At the GGA-PBEsol level, A15 Nb3Ga (Pm-3n) (remark: doubtful: the average over energy may be far from the value at the Fermi level itself, and can even change the other way) shows a density of states N(E) averaged over approximately EF ± 0.2 eV of 1.562 states/eV per atom.
At the rev-vdW-DF2 level, orthorhombic O1 Sn1 (Pmn2₁) shows an average volume per atom of 19.0 A^3/atom. Experiment gives O1 Sn1 (P4/nmm) a volume of 17.46 Å³/atom (diffraction).
At the GLLB-SC level, cubic N4 Zr3 (I4̄3d) shows a computed direct band gap of 3.428 eV. Experimentally, N4 Zr3 (cubic (c-N4 Zr3), I-43d) has a band gap of 1.6 eV.
According to GGA-PBE, NaCl-type SnAs (sheared by +2.4% between the [110] and [001] axes) (remark: doubtful: the k-mesh, or the interpolation on it, may be too coarse) has a strain energy Es of 1.226 meV per atom and a tangential stress of 0.704 GPa.
At the PBE+D3(BJ) level, CaMg2Sb2 (P-3m1) shows an elastic stiffness c33 of 73.50 GPa, an elastic stiffness c44 of 31.91 GPa, a Poisson's ratio (Voigt–Reuss–Hill average) of 0.235, a speed of sound (longitudinal, polycrystalline) of 4.543 km s⁻¹, a polycrystalline shear wave velocity of 2.675 km s⁻¹ and a Debye characteristic temperature from elastic data of 293.0 K. In the lab, CaMg2Sb2 (P-3m1) shows a longitudinal speed of sound of 4.33 km/s (polycrystal) and a transverse speed of sound of 2.716 km/s (polycrystal).
According to GGA-PBE, cubic BaTiO3 (Pm-3m) (-1.5% biaxial strain in the (110) plane) has a hole conductivity effective mass (directional harmonic mean) of 1.143 m₀, a strain energy Es of 7.062 meV per atom and a direction-averaged in-plane stress σip (positive for tension) of -5.793 GPa.
According to GGA-PBEsol, GeSi7 (R3m) (+2% biaxial strain in the (0001) plane) has a computed band gap of 0.29 eV.
At the GGA-PBE level, orthorhombic ordered Na₀.₇₅Rb₀.₂₅F (Imma) (Imma ordered phase, 50% dissimilar pairs) shows a computed band gap of 4.79 eV.
At the GGA-PBEsol level, perovskite KTaO₃ (biaxial ε∥ = +0.8%, (001) plane) shows an average volume per atom of 12.9 A^3/atom. Experimentally, unstrained KTaO3 (Pm-3m) has a volume of 12.69 Å³/atom (298 K, diffraction).
According to PET-OMAD-S (machine-learned potential), marcasite FeS2 (Pnnm) (remark: without LO-TO splitting) has a maximum zone-center phonon frequency (no LO-TO splitting) of 459 1/cm. Experimentally, it has a highest zone-centre phonon of 455 cm⁻¹ (Raman scattering).
According to WC, tetragonal ordered KAgSe₀.₅Te₀.₅ (P4mm) (biaxial ε∥ = -1%, (001) plane) has a computed direct band gap of 0.496 eV.
At the GGA-PBEsol level, trigonal ordered Mg₀.₅Cd₀.₅Te (P3m1) (biaxial ε∥ = +0.75%, (0001) plane) (remark: doubtful) shows a static relative permittivity of 9.6.